We ran r²SCAN on a neutral hafnium-site vacancy (V_Hf) in anatase HfO2 (30-atom simulation cell) and found that its mean outward shift of the defect site's first shell of neighbours is 0.190 Å and its largest shift of a host atom is 0.272 Å. When the (110) surface of AlSb (F-43m) (6.5 Å film) is calculated with HSE06, the electron affinity is 4.96 eV. Experimentally, the (110) surface of AlSb (F-43m) has an electron affinity of 3.65 eV (single crystal, (110) face, photoelectric threshold minus gap). We ran SevenNet-l3i5 (machine-learned potential) on an ultrathin sheet of ReWS4 (Cm) (1-layer-thick film) (remark: doubtful: it includes the strain energy of another functional's geometry) and found that its formation energy is -0.64 eV per atom. When the (010) surface of Si2GeN4 (P21/m) (7.5 Å film) is calculated with GGA-PBEsol, the electron affinity is 5.11 eV. We ran GGA-PBE on a tin substitutional (Sn_In) (site 1 of 4) in In (I-43m) (1 in every 29 substituted) and found that its substitution energy is 0.13 eV. When a thin (100)-oriented layer of PtMo (film thickness ca. 11 Å, {0001} surface in the underlying hexagonal setting, Re substitution at the outermost Mo positions) is calculated with GGA-PBE, the density of states within about 0.2 eV of the Fermi level is 0.813 states/eV per atom. When L12 Ag3Au (Pm-3m) is calculated with EAM (force field), the shear modulus (Hill average) is 34.29 GPa, the Young's modulus (Hill average) is 93.40 GPa and the energy of mixing from Au and Ag in the Fm-3m structure is 10.36 meV/atom. We ran GGA-PBEsol on Sb substituting for Sn in chalcopyrite ZnSnP2 (I-42d) (1 in 8) and found that its substitution energy is 1.27 eV. When the (11-20) surface of Si2CGe (P3m1) (5.2 Å film) is calculated with PET-MAD-S 1.6 (machine-learned potential), the surface energy is 0.71 J/m². When a fluorine substitutional on nitrogen (F_N) (site 3 of 5) in Nb4TaN5 (Amm2) (doped with 20% fluorine) is calculated with LDA, the density of states within about 0.4 eV of the Fermi level is 0.319 states/eV per atom. When a neutral selenium-site vacancy (V_Se) (3-fold site) in a sheet of Bi2Se3 (35-atom simulation cell) is calculated with HSEsol (remark: doubtful), the calculated widest gap near the Fermi level is 0.801 eV. When InAlSb2 (P-4m2) is calculated with PET-OMAD-S+D3(BJ) (machine-learned potential), the volume is 30.6 Å³ per atom. When a neutral tantalum-site vacancy (V_Ta) (3-fold site) in NbTaN2 (Cm) (24-atom simulation cell) is calculated with GGA-PBE, the mean outward shift of the defect site's first shell of neighbours is 0.080 Å and the largest shift of a host atom is 0.093 Å. We ran GGA-PBEsol on CaSrC2O6 (R-3) and found that its bulk modulus is 74 GPa. When a neutral indium-on-scandium antisite defect (In_Sc) (site 1 of 2) in InScYN3 (P3m1) (relative to the pure elements, supercell of 36 atoms) is calculated with LDA (remark: doubtful: it includes the strain energy of another functional's geometry), the formation energy is 4.67 eV. We ran HSE06@PBE on a (110)-oriented InSr2PO6 surface (Fm-3m) (8.2 Å slab) and found that its ionization potential is 6.41 eV. We ran GGA-PBE on a (11-20)-oriented Cr3Te2Se surface (P-6m2) (5.7 Å slab) and found that its work function is 4.12 eV. When YScIn2O6 (R3) is calculated with GGA-PBE, the energy of mixing from ScInO3 and YInO3 in the R3c structure is 7.527 meV/atom. When a (001)-oriented Si surface (H-terminated 10.9 Å slab) is calculated with HSE06@PBE, the electron affinity is 3.52 eV. When a sheet of 1T-SnSe2 (P-3m1) (1 layer) is calculated with HSEsol, the electron affinity is 5.18 eV. Experiment gives SnSe2 (P-3m1) an electron affinity of 5.18 eV (n-type). We ran GGA-PBEsol on the (0001) surface of InGaO3 (R-3) (18.8 Å film) and found that its electron affinity is 4.51 eV. When an antimony substitutional on magnesium (Sb_Mg) (6-fold site) in trigonal Bi2Mg3 (1 in every 18 substituted) is calculated with PET-MAD-S 1.6 (machine-learned potential), the substitution energy is 1.71 eV. We ran GGA-PBEsol on Ca2BaNSb (P4/mmm) and found that its shear modulus (Hill average) is 39.83 GPa, its Young's modulus (Hill average) is 95.34 GPa, its elastic constant C11 is 111.3 GPa, its elastic constant C12 is 43.59 GPa and its elastic constant C13 is 16.29 GPa. When a (11-20)-oriented hexagonal antiperovskite Ba3NaN surface (12.5 Å slab) is calculated with PET-OMat-S (machine-learned potential), the surface energy is 0.11 J/m². When a (001)-oriented rock-salt ScSb surface (Fm-3m) (17.6 Å slab) is calculated with GGA-PBE, the calculated band gap is 0.00 eV. We ran GGA-PBEsol on a (11-20)-oriented Sn2GeSeTe2 surface (P3m1) (6.5 Å slab) and found that its electron affinity is 4.13 eV. When a (11-20)-oriented TiN surface (P-6m2) (10.1 Å slab) is calculated with GGA-PBE, the net magnetic moment is 0.00 μB per atom. We ran GGA-PBE on a (001)-oriented ZrS2 surface (P2_1/c) (9.3 Å slab) and found that its electron affinity is 4.19 eV. We ran PW91 on a (100)-oriented WHfTe8 surface (P422) (19.4 Å slab) (remark: doubtful: it includes the strain energy of another functional's geometry) and found that its surface energy is 0.11 J/m². When W (Im-3m) is calculated with revPBE, the volume is 16.4 Å³ per atom. In the lab, it shows a volume of 15.85 Å³/atom (298 K, diffraction). When a (110)-oriented AuPd surface (P4/nmm) (8.1 Å slab) is calculated with RPBE, the work function is 5.03 eV. When Te substituting for As (next to 4 In) in In2GaAs2Sb (P3m1) (1 in 8) is calculated with SCAN, the density of states within about 0.4 eV of the Fermi level is 0.125 states/eV per atom.